DFT results

Q: What does HSEsol give for ordered Al0.5In0.5P0.25As0.25Sb0.5 (No. 42) (+1% uniaxial strain parallel to [100])?
A: The computed minimum direct band gap is 0.976 eV, the energy relative to the unstrained structure is 0.754 meV per atom and the uniaxial stress σ (positive in tension) is 0.882 GPa.

Q: What does rev-vdW-DF2 give for CdS2Sn (No. 12) (ε_biax = -2.4% in the (001) plane)?
A: The computed VBM–CBM gap is 0.00 eV.

Task: estimate the HSE03 result for O2Sc (No. 2) (+2% uniaxial strain parallel to [001]).
Answer: DOS within ~0.2 eV of EF 0.174 states/eV per atom, energy relative to the unstrained structure 1.405 meV per atom and uniaxial stress σ (positive in tension) 1.495 GPa

Task: estimate the r2SCAN0 result for LaNaSSe (No. 12) (remark: doubtful: it includes the strain energy of another functional's geometry).
Answer: alloy formation enthalpy from the R-3m parent compounds NaLaSe2 and NaLaS2 5.910 meV per atom

Q: What does DFT-LDA give for CaO8P2Zr (No. 164)?
A: The Hill shear modulus is 48.47 GPa, the Young's modulus E in the Hill approximation is 125.1 GPa, the stiffness matrix element C11 is 203.4 GPa, the stiffness matrix element C12 is 96.09 GPa and the stiffness matrix element C13 is 48.32 GPa.

Q: What does r2SCAN meta-GGA give for ordered PbS0.5Se0.25Te0.25 (No. 99) (+3% uniaxial strain parallel to [100])?
A: The atomic volume is 30.2 Å^3/atom.

Q: What does r2SCAN meta-GGA give for CaSnO3 (R-3) (+2% biaxial strain in the (0001) plane, other dimensions held)?
A: The total (electronic + ionic) dielectric constant is 11.1.
Experimentally, unstrained CaSnO3 (Pnma) has a static permittivity of 14 (ceramic).

Task: estimate the HSE06 hybrid DFT result for Ge2Mo3Zr (No. 107) (in the unit cell of ZrTi3Ge2).
Answer: computed VBM–CBM gap 0.00 eV

Q: What does TASK give for Co2FeMn3Ni2 (No. 21)?
A: The DOS within ~0.4 eV of EF is 0.669 states/eV per atom, the spin polarization near the Fermi level is -59.87 % and the largest atomic spin magnetic moment is 3.586 μ_B.

Q: What does rVV10 give for H2SiTe (No. 8)?
A: The atomic volume is 23.0 Å^3/atom.

Q: What does SevenNet-l3i5+D3(BJ) (machine-learned potential) give for LuFClI (R3m)?
A: The Hill shear modulus is 10.92 GPa, the Young's modulus E in the Hill approximation is 28.86 GPa, the stiffness matrix element C11 is 88.28 GPa, the stiffness matrix element C12 is 52.04 GPa, the stiffness matrix element C13 is 3.15 GPa and the stiffness matrix element C33 is 23.29 GPa.

Q: What does HSE06 hybrid DFT give for In2Hf2O7 (C2/m)?
A: The E_f is -2.65 eV per atom.

Task: estimate the optPBE-vdW result for L10 FeNi (No. 123) (uniaxially strained by +3% along [100], zero transverse strain) (remark: doubtful).
Answer: energy relative to the unstrained structure 10.29 meV per atom

Task: estimate the HSE06 hybrid DFT result for BeSe (No. 136).
Answer: computed VBM–CBM gap 3.73 eV
Measurements on BeSe (F-43m) find a band gap of 4.2 eV.

Task: estimate the rVV10 result for AgGaP2S2Se4 (No. 5).
Answer: Hill shear modulus 13.35 GPa, Young's modulus E in the Hill approximation 34.91 GPa, maximum zone-centre phonon frequency ω_max of the modelled cell 496.9 cm⁻¹, alloy formation enthalpy from the C2 parent compounds AgGaP2S6 and AgGaP2Se6 2.067 meV per atom and Voigt-Reuss-Hill Poisson ratio ν_VRH 0.308

Q: What does GGA-PBEsol give for BInPSb (No. 25)?
A: The E_f is 0.04 eV per atom.

Task: estimate the GGA-PBEsol result for ordered Mg0.25Cd0.25Zn0.5Te (No. 38).
Answer: computed minimum direct band gap 1.129 eV

Q: What does GGA-PBEsol give for W (Ibam)?
A: The DOS within ~0.2 eV of EF is 0.981 states/eV per atom.

Task: estimate the r2SCAN meta-GGA result for ordered In0.5Al0.5GaPBi (No. 38).
Answer: DOS within ~0.4 eV of EF 0.067 states/eV per atom, maximum zone-centre phonon frequency ω_max of the modelled cell 348.5 cm⁻¹ and alloy formation enthalpy from the Amm2 parent compounds InGa3P2Bi2 and InAl3P2Bi2 2.364 meV per atom

Task: estimate the rVV10 result for ordered MoS0.4Se1.2Te0.4 (No. 156) (in the unit cell of Hf5S2Se6Te2) (remark: doubtful).
Answer: DOS within ~0.4 eV of EF 0.857 states/eV per atom and spin polarization near the Fermi level 40.32 %

Q: What does HSE06 hybrid DFT give for As4CaIn2Sr2 (No. 12)?
A: The E_f is -0.94 eV per atom.

Task: estimate the PET-OMAD-S (machine-learned potential) result for B2 CoGa (No. 221) (+2% uniaxial strain parallel to [001]) (remark: without LO-TO splitting).
Answer: ω_max(Γ) 241 cm⁻¹

Task: estimate the GGA-PBEsol result for spinel MgO4V2 (remark: not the ground state).
Answer: DOS within ~0.4 eV of EF 0.647 states/eV per atom, spin polarization near the Fermi level 72.90 % and largest atomic spin magnetic moment 1.504 μ_B
In experiments on it, the ordered moment is 0.47 μB (for V, the component along c, at a low temperature, by neutron diffraction, on a single crystal).

Task: estimate the HSE12s result for CsCl-type CoSi (+1% uniaxial strain parallel to [001]).
Answer: magnetic moment 0.47 μB/atom